Simulation summary

DFT (PBE) predicts that Mn3Co3Pt2 in P4mm (-2.4% uniaxial strain along [110]) (remark: not the ground state) has a mean transverse normal strain of 0.661 %. GFN1-xTB (tight binding) predicts that h-boron nitride (started as P63/mmc) has a volume of 9.2 Å³/atom. In the lab, it shows a volume of 9.04 Å³/atom (diffraction). PBE+D3 predicts that Ga2PBi in R3m has a calculated band-gap energy of 0.00 eV. DFT (PBE) gives Sc4In3N7 in C2/m (+2% uniaxial strain along [010], other dimensions held) an electron effective mass of 0.91 m₀. MACE-MPA-0 (machine-learned potential) gives KLiBi2O6 in R3 a volume of 14.4 Å³/atom. MACE-MPA-0 (machine-learned potential) gives PdPtNi6Si8 in Pm (remark: without LO-TO splitting) a highest optical phonon frequency at Γ of 388 1/cm. r2SCAN meta-GGA predicts that PbGeMoO6 in P312 (remark: doubtful: it includes the strain energy of another functional's geometry) has a formation energy of -1.84 eV atom⁻¹. DFT (PBEsol) predicts that Ti2HfCN2 in Imm2 (+1% uniaxial strain along [100]) has a volume of 10.3 Å³/atom. PET-OMat-S (machine-learned potential) gives SnPbGe2 in R3m a volume of 31.8 Å³/atom. Stillinger-Weber (force field) gives a two-dimensional crystal of W3MoS8 (+1% uniaxial strain in its plane, at right angles to a shortest lattice vector) a strain energy per atom of 1.014 meV atom⁻¹ and a uniaxial membrane stress (negative in compression) of 1.148 N/m. MACE-MPA-0 (machine-learned potential) gives Zr4CoCu in I422 a frequency of the lowest Γ-point optical mode (negative values denote imaginary frequencies) of 70.50 1/cm. MACE-MPA-0 (machine-learned potential) predicts that HfNbS4 in P-4m2 has an elastic stiffness constant C11 of 121.2 GPa, an elastic stiffness constant C12 of 119.3 GPa, an elastic stiffness constant C13 of 64.05 GPa, an elastic stiffness constant C33 of 121.0 GPa and an elastic stiffness constant C44 of -6.32 GPa. DFT (PBE) predicts that SnSi5C4Ge2 in P3m1 has a volume of 14.6 Å³/atom. r2SCAN meta-GGA predicts that LiMn3Co2O8 in Cm has a maximum site-projected spin moment of 3.720 μ_B. r2SCAN meta-GGA predicts that AlBa2NbO6 in P4/mmm (remark: doubtful) has a hole effective mass (harmonic mean over directions) of 1.445 m₀. DFT (PBEsol) predicts that SnCo3O4 in P3m1 has a volumetric mass density of 5.992 g/cm3, a mean nearest-neighbor separation of 1.940 Å, a lattice parameter along the a axis of 3.148 Å, a lattice constant c of 11.61 Å and an average distance from the Co site to its 4 nearest neighbors of 1.907 Å.